Computed values

compound; symmetry; case; method; remark; volume [Å³/atom]; experiment
ordered Ga0.5Al0.5P; #160; (0001) biaxial strain, ε = -1.5%; SevenNet-0 (machine-learned potential); -; 20.9; -
Ta2TiVC4; #12; -2.4% [010] uniaxial strain; PBE; -; 10.3; -
ordered W0.25Mo0.75N; #12; -; PBE; -; 10.1; -
ordered Cs1.5Rb1.5OBr; #69; (001) biaxial strain, ε = -1.5%; PBE; -; 36.9; -
zirconium diselenide; #14; -; GFN1-xTB (tight binding); -; 23.3; -
ordered YSc1.5In0.5N3; #8; -; SevenNet-0 (machine-learned potential); -; 12.9; -
Al2PBi; #166; (0001) biaxial strain, ε = -1.2%; PET-MAD-S 1.6 (machine-learned potential); -; 20.2; -
ordered Zr0.5Ti0.5Ge; #166; -1.6% [0001] uniaxial strain; rev-vdW-DF2; -; 19.0; -
InGaAs2; P3m1; -; GFN1-xTB (tight binding); -; 25.2; -
TiGe2O6; C222; at 7.5 GPa; PBEsol; -; 16.2; -
Zn2Sc3AlO8; #166; -; PBEsol; -; 11.2; -
ZrTa3C4; C2/m; -; PBEsol; -; 11.3; -
ordered Sn0.25Ge0.25Si0.5O2; #47; +0.8% [010] uniaxial strain; rigid-ion Morse (force field); -; 9.6; -
In3Sb; #25; (100) biaxial strain, ε = -1.2%; PBE; -; 27.8; -
fct iron platinum; -; -; MACE-MPA-0 (machine-learned potential); -; 14.1; volume = 13.70 Å³/atom (diffraction)
fluorite-type Al2Cu; -; -; PET-OMat-S (machine-learned potential); -; 16.0; Al2Cu (I4/mcm): volume = 14.96 Å³/atom (diffraction)
glaserite-type K1.5Na0.5CrO4; -; (10-10) biaxial strain, ε = -2%; PBEsol; -; 15.3; unstrained K1.5Na0.5CrO4 (P-3m1): volume = 15.96 Å³/atom (diffraction)
hcp tantalum; #194; -; PBEsol; -; 18.2; Ta (P-421m): volume = 18.41 Å³/atom (diffraction)
21R-silicon carbide; #160; -0.5% [0001] uniaxial strain; MEAM (force field); -; 10.3; unstrained SiC (P3m1): volume = 10.35 Å³/atom (diffraction)
trigonal selenium; -; (0001) biaxial strain, ε = +1.6%; PET-MAD-S 1.6+D3(BJ) (machine-learned potential); doubtful: it relaxed to a cell whose proportions differ from the given one's by over 8%; 28.3; unstrained Se (P3221): volume = 27.10 Å³/atom (diffraction)
BaSnO2; P4mm; -; LDA; -; 17.2; -
tantalum arsenide; #109; -; PBE; -; 17.8; -
MgSO; R3m; -0.8% biaxial strain in the (0001) plane; optB86b-vdW; -; 14.4; -
GaAl2N3; #156; -; PBEsol; -; 10.8; -
Pb5C4Ge; #160; -; rev-vdW-DF2; -; 21.4; -
ZnSn2GeO4; #8; -; SevenNet-l3i5 (machine-learned potential); -; 18.8; -
ordered Si0.5Sn0.5; #119; -; MACE-MPA-0 (machine-learned potential); -; 21.7; -
Mg2Cd2HgSe5; P3m1; +1.5% biaxial strain in the (11-20) plane; MACE-MPA-0 (machine-learned potential); -; 29.6; -
InTe; I4/mcm; -; PBE; -; 33.6; InTe (Fm-3m): volume = 29.22 Å³/atom (diffraction)
CSi5; P3m1; -; GFN1-xTB (tight binding); -; 18.3; -
anatase hafnium oxide; -; -; PBEsol; -; 14.0; HfO2 (P21/c): volume = 11.53 Å³/atom (diffraction)
ordered BiIn0.5Ga0.5O3; #187; P = 3 GPa; PET-MAD-S 1.6 (machine-learned potential); -; 14.0; -